Calculated properties

Q: What does r²SCAN give for SrCa4Zn5 (P4/mmm)?
A: The reflectivity at 450 nm is 57 %, the reflectivity at 550 nm is 58 %, the reflectivity at 633 nm is 48 % and the reflectivity at 650 nm is 48 %.

Q: What does r2SCAN+rVV10 give for NaLiCa2Cl6 (R3, rhombohedral)?
A: The E_above_hull is 21 meV/atom, the cohesive energy E_c is 4.02 eV/atom and the density ρ is 2.21 g/cm3.

Task: estimate the r²SCAN result for TlIr(PO4)2 (C2/m, monoclinic).
Answer: E_above_hull 53 meV/atom, cohesive energy E_c 4.92 eV/atom, density ρ 5.67 g/cm3 and formation enthalpy with spin-orbit coupling -1.686 eV/atom

Q: What does r²SCAN give for YNi2Al5 (Immm, orthorhombic)?
A: The 4d-projected local density of states at the Fermi level per eV per yttrium atom is 0.43, the 3d-projected local density of states at the Fermi level per eV per nickel atom is 0.28 and the 3p-projected local density of states at the Fermi level per eV per aluminum atom is 0.19.

Task: estimate the r²SCAN result for FeNi12Sb3 (P4/mmm, tetragonal).
Answer: average atomic basin volume of iron from Bader analysis 10.3 Å3, average atomic basin volume of nickel from Bader analysis 11.3 Å3 and average atomic basin volume of antimony from Bader analysis 16.2 Å3

Q: What does r2SCAN+rVV10 give for C17H17N3OS (P-1, triclinic)?
A: The effective mass of electrons at an angle of 12° to the crystallographic c axis is 3.9 m0, the electron m* at 11° relative to the a axis is 7.8 m0 and the effective mass of electrons (11° from the normal to the a–c plane) is 12 m0.

Task: estimate the r2SCAN+U result for Ca2MoF8 (C2/m, monoclinic).
Answer: hole eff. mass (2° from a) 5.7 m0 and hole effective mass along the b axis 6.0 m0

Task: estimate the r²SCAN result for Ca2CoZnN (P4/mmm, tetragonal).
Answer: modulus of rigidity (G) 42.7 GPa, modulus of elasticity in tension 106 GPa, lateral contraction ratio ν 0.25, density ρ 4.05 g/cm3, hydrostatic bulk modulus 65.7 GPa and universal anisotropic index 2.1

Q: What does r²SCAN give for Cu7Ag3 (P4/mmm, tetragonal)?
A: The unscreened plasma energy of the conduction electrons is 8.64 eV, the lowest of the three principal unscreened plasma energies is 8.15 eV, the localized surface plasmon resonance quality factor −ε_1/ε_2 at 633 nm is 2.2, the total solar absorptance of an opaque surface is 17 %, the visible light transmittance of a 10 nm film is 43 % and the spectral width of the hyperbolic regime is 0.00 eV.

Q: What does r²SCAN give for RbAu2Pb2 (C2/m)?
A: The average atomic basin volume of rubidium from Bader analysis is 29.0 Å3, the average atomic basin volume of gold from Bader analysis is 28.6 Å3 and the average atomic basin volume of lead from Bader analysis is 34.1 Å3.

Task: estimate the r²SCAN result for La5InGa4 (P4/mmm).
Answer: atomic volume 27.6 Å³ per atom

Task: estimate the r2SCAN+rVV10 result for Rb3Pb2PaSe6 (C2/m, monoclinic).
Answer: E_above_hull 0.0 meV/atom, cohesive energy E_c 3.97 eV/atom, density ρ 5.90 g/cm3 and formation enthalpy with spin-orbit coupling -1.292 eV/atom

Task: estimate the r²SCAN result for HfAu3 (I4/mmm, tetragonal).
Answer: density of states at the Fermi level 0.43 per eV per atom

Experiment gives Rb2S2 (R-3m) a volume of 39.38 Å³/atom (diffraction).
Task: estimate the r2SCAN+rVV10 result for rubidium disulfide (P-62m, hexagonal).
Answer: atomic volume 33.9 Å³ per atom

Q: What does r2SCAN+rVV10 give for Ba5Bi2OS (P4/mmm, tetragonal)?
A: The effective mass of holes in the a–b plane is 0.22 m0 and the c-axis hole mass m_h,c is 2.5 m0.

Task: estimate the HSE result for Cd2PdO4 (Pbam, orthorhombic).
Answer: calculated minimum direct band gap 2.11 eV and calculated E_gap with SO coupling 2.02 eV